crystal; symmetry; case; measured; theory; remark; result
Al3AsSb2; P3m1, trigonal; -; -; HSE06; -; "calculated largest gap near EF 0.955 eV; calculated gap between the highest occupied and lowest unoccupied levels 0.955 eV"
Ge5SiN8; I-4; -; -; HSE06@PBE; -; "calculated largest gap near EF 3.276 eV; calculated gap between the highest occupied and lowest unoccupied levels 3.276 eV"
MgMnZn2Cl8; -; substitutional aluminum impurity at the zinc site (Al_Zn) in a sheet, 1 out of 6; -; PBE; -; "calculated largest gap near EF 1.877 eV; calculated gap between the highest occupied and lowest unoccupied levels 0.000 eV"
3R-CuInO2; -; -; -; HSE06+D3(BJ); -; "calculated largest gap near EF 1.732 eV; calculated gap between the highest occupied and lowest unoccupied levels 1.732 eV"
Ga4Te2SeS; P3m1, trigonal; neutral sulfur-on-tellurium antisite (S_Te) (site 2 of 2), 32-site supercell; -; LDA; -; "calculated largest gap near EF 0.333 eV; calculated gap between the highest occupied and lowest unoccupied levels 0.333 eV"
ZrO2; Pnma, orthorhombic; substitutional palladium impurity at the zirconium site (Pd_Zr), 1 out of 8; undoped ZrO2 (phase not stated): band gap 5.8 eV (indirect); PBEsol; -; "calculated largest gap near EF 1.655 eV; calculated gap between the highest occupied and lowest unoccupied levels 0.669 eV"
ZrSiC2; P63mc; Sc substituting for Zr, under +1% of biaxial strain in the (0001) plane (on the ordered crystal's own axes), 25% Sc; -; B3LYP; -; "calculated largest gap near EF 1.085 eV; calculated gap between the highest occupied and lowest unoccupied levels 0.570 eV; M_tot per cell 1 Bohr magnetons; maximum local spin moment 0.395 Bohr magnetons"
PtTe2; -; atomically thin sheet; -; HSE06; -; "calculated largest gap near EF 1.108 eV; calculated gap between the highest occupied and lowest unoccupied levels 1.108 eV"
epsilon-GaSe; -; substitutional silicon impurity at the gallium site (Si_Ga) (site 1 of 2), 1 out of 16; undoped GaSe (P-6m2): band gap 2.0 eV (300 K); r2SCAN+D3(BJ); doubtful: the moment doesn't fit the electron count, so bands are partly filled on this k-mesh; "calculated largest gap near EF 0.903 eV; calculated gap between the highest occupied and lowest unoccupied levels 0.000 eV"
Ga4Al3Sb7; Cm, monoclinic; -; -; B3LYP; -; "calculated largest gap near EF 1.693 eV; calculated gap between the highest occupied and lowest unoccupied levels 1.693 eV"
cubic BaF2; Fm-3m, cubic; neutral lithium interstitial defect (Li_i), 24-site supercell; undoped BaF2 (Fm-3m): band gap 10.6 eV (probably a direct gap, at 298 K, by two-photon absorption); PBEsol; -; "calculated largest gap near EF 5.859 eV; calculated gap between the highest occupied and lowest unoccupied levels 0.000 eV"
Mg2SnGeO6; R3; neutral Mg vacancy (site 1 of 2), 40-atom cell; -; RPBE; -; "calculated largest gap near EF 2.940 eV; calculated gap between the highest occupied and lowest unoccupied levels 0.043 eV"
double perovskite Cs2NaYF6; -; substitutional lutetium impurity at the yttrium site (Lu_Y), 1 out of 4; -; PBEsol; -; "calculated largest gap near EF 6.214 eV; calculated gap between the highest occupied and lowest unoccupied levels 6.214 eV"
ordered W0.5Mo0.5O3; P4/nmm, tetragonal; substitutional niobium impurity at the molybdenum site (Nb_Mo), 1 out of 4; -; PBE; doubtful; calculated largest gap near EF 0.283 eV
CsCaCl3; Cmmm, orthorhombic; with -1.5% equibiaxial strain parallel to (110) in the ordered crystal's frame; -; r2SCAN; -; "calculated largest gap near EF 6.004 eV; calculated gap between the highest occupied and lowest unoccupied levels 6.004 eV"
Li2CdGeSe4; I-42m; Zn substituting for Cd, 1 in 5; undoped Li2CdGeSe4 (Pna21): band gap 2.5 eV (powder, diffuse reflectance); HSE06; -; "calculated largest gap near EF 2.463 eV; calculated gap between the highest occupied and lowest unoccupied levels 2.463 eV"
ordered SnS1.5Se0.5; Imm2, orthorhombic; substitutional phosphorus impurity at the sulfur site (P_S) (site 3 of 3), 1 out of 12; -; HSE06@PBE; -; "calculated largest gap near EF 0.721 eV; calculated gap between the highest occupied and lowest unoccupied levels 0.721 eV; M_tot per cell 1 Bohr magnetons; maximum local spin moment 0.244 Bohr magnetons"
Sc4In3N7; Cm; -; -; PBE; -; "calculated largest gap near EF 0.804 eV; calculated gap between the highest occupied and lowest unoccupied levels 0.804 eV"
MgO; -; neutral vacant magnesium site (Va_Mg), 32-site supercell; undoped MgO (Fm-3m): band gap 7.7 eV (direct, optical); rev-vdW-DF2; doubtful: the moment doesn't fit the electron count, so bands are partly filled on this k-mesh; "calculated largest gap near EF 4.863 eV; calculated gap between the highest occupied and lowest unoccupied levels 0.000 eV"
SbFeO3; R3c; Zn substituting for Sb, 1 in 6; -; HSE06; doubtful: the moment doesn't fit the electron count, so bands are partly filled on this k-mesh; "calculated largest gap near EF 1.089 eV; calculated gap between the highest occupied and lowest unoccupied levels 0.000 eV; M_tot per cell 0.500 Bohr magnetons; maximum local spin moment 4.125 Bohr magnetons"
monoclinic HfO2; P21/c, monoclinic; -; band gap 6.0 eV (monoclinic, approximate); PBE; -; "calculated largest gap near EF 4.040 eV; calculated gap between the highest occupied and lowest unoccupied levels 4.040 eV"
Y2Sc3InN6; Cm, monoclinic; -; -; PBEsol; -; "calculated largest gap near EF 0.607 eV; calculated gap between the highest occupied and lowest unoccupied levels 0.607 eV"
ordered Sn0.5Si0.5O2; P-421m, tetragonal; substitutional nitrogen impurity at the oxygen site (N_O) (4-fold site), 12.5% N doping; -; r2SCAN; -; "calculated largest gap near EF 1.744 eV; calculated gap between the highest occupied and lowest unoccupied levels 0.804 eV"
GeS2; Ibam, orthorhombic; (001) biaxial strain, ε∥ = -2.4%; unstrained GeS2 (amorphous): optical gap 3.2 eV (298 K, approximate); PBE0@PBE; -; "calculated largest gap near EF 3.248 eV; calculated gap between the highest occupied and lowest unoccupied levels 3.248 eV"
YGe2SbTe5; P3m1, trigonal; neutral vacant tellurium site (Va_Te) (next to 3 Ge and 3 Sb), 36-site supercell; -; HSE06@PBE; -; "calculated largest gap near EF 0.420 eV; calculated gap between the highest occupied and lowest unoccupied levels 0.342 eV"
marcasite-type RuP2; -; substitutional cobalt impurity at the ruthenium site (Co_Ru), 12.5% Co doping; undoped RuP2 (Pnnm): optical gap 0.8 eV (300 K, direct); HSE06; -; "calculated largest gap near EF 1.004 eV; calculated gap between the highest occupied and lowest unoccupied levels 1.004 eV; M_tot per cell 1 Bohr magnetons; maximum local spin moment 1.032 Bohr magnetons"
Ge3Si11; Cm, monoclinic; -; -; GFN1-xTB (tight binding); -; "calculated largest gap near EF 0.372 eV; calculated gap between the highest occupied and lowest unoccupied levels 0.372 eV"
WMoSe2Te2; P-6m2; -; -; HSE06; doubtful: the step to a band edge, which was taken from another method's bands, may not hold here; "calculated largest gap near EF 0.767 eV; calculated gap between the highest occupied and lowest unoccupied levels 0.767 eV"
spinel CdGa2O4; -; neutral gallium-on-cadmium antisite (Ga_Cd), 28-site supercell; undoped CdGa2O4 (Fd-3m): band gap 3.5 eV (powder, diffuse reflectance); PBE; -; "calculated largest gap near EF 1.524 eV; calculated gap between the highest occupied and lowest unoccupied levels 0.000 eV"
β-Ga2Se3; -; substitutional germanium impurity at the gallium site (Ge_Ga) (site 1 of 2), 25% Ge doping; undoped Ga2Se3 (β, Cc): band gap 1.98 eV (300 K, indirect, optical absorption); LDA; -; "calculated largest gap near EF 0.264 eV; calculated gap between the highest occupied and lowest unoccupied levels 0.000 eV"
AlF3; Pm-3m; neutral F vacancy, 32-atom cell; undoped AlF3 (R-3c): band gap 11.0 eV (approximate value); BLYP; -; "calculated largest gap near EF 5.012 eV; calculated gap between the highest occupied and lowest unoccupied levels 1.190 eV"
InGaSeTe; R3m, rhombohedral; substitutional iodine impurity at the tellurium site (I_Te), -1.5% biaxial strain in the (0001) plane (indexed on the ordered cell), 25% I doping; -; PBE+D3(BJ); -; "calculated largest gap near EF 0.512 eV; calculated gap between the highest occupied and lowest unoccupied levels 0.000 eV"